Calculated properties

[PBEsol+SOC] CrPt4CoP (space group P4/mmm) (remark: doubtful): magnetic moment per atom = 0.29 μB/atom
[DFT-PBEsol] MnFeCoNi (space group I-4m2), under an applied pressure of 12 GPa: magnetic moment per atom = 0.92 μB/atom [observed: MnFeCoNi (fcc, Fm-3m) at ambient pressure: saturation moment per atom 0.19 μB (as-cast, not at 0 K)]
[vdW-DF2] FeCo2Ga (space group Fm-3m): magnetic moment per atom = 1.26 μB/atom [observed: saturation moment per atom 1.292 μB]
[N12] Eu2AgAuAs2 (space group P-6m2): magnetic moment per atom = 2.33 μB/atom
[DFT-PBEsol] Ir4Ni5 (space group I4/mmm): magnetic moment per atom = 0.07 μB/atom
[HSEsol] FeRuPt4Ni4 (space group P4mm), biaxial ε∥ = -0.75%, (110) plane: magnetic moment per atom = 0.84 μB/atom
[AM05] LiNiC2O6 (space group R-3): magnetic moment per atom = 0.10 μB/atom
[DFT-PBEsol] Ag5RhPt2 (space group P3m1): magnetic moment per atom = 0.02 μB/atom
[HSE12] Fe2ZnAl (space group I4/mmm), collinear AFM, moments changing sign from one (110) plane to the next: magnetic moment per atom = 0.10 μB/atom
[HISS] NpAsS (space group P4/nmm), biaxial ε∥ = +1.5%, (001) plane (remark: doubtful: the k-mesh, or the interpolation on it, may be too coarse): magnetic moment per atom = 1.24 μB/atom
[DFT-PBEsol] Mn4NiC2As (space group P-6m2), biaxial ε∥ = +0.8%, (11-20) plane: magnetic moment per atom = 1.04 μB/atom
[DFT (r2SCAN)] MnFeGe2 (space group P4/mmm), biaxial ε∥ = -0.75%, (100) plane (remark: doubtful: this method may have relaxed the cell to another structure than the given one): magnetic moment per atom = 1.19 μB/atom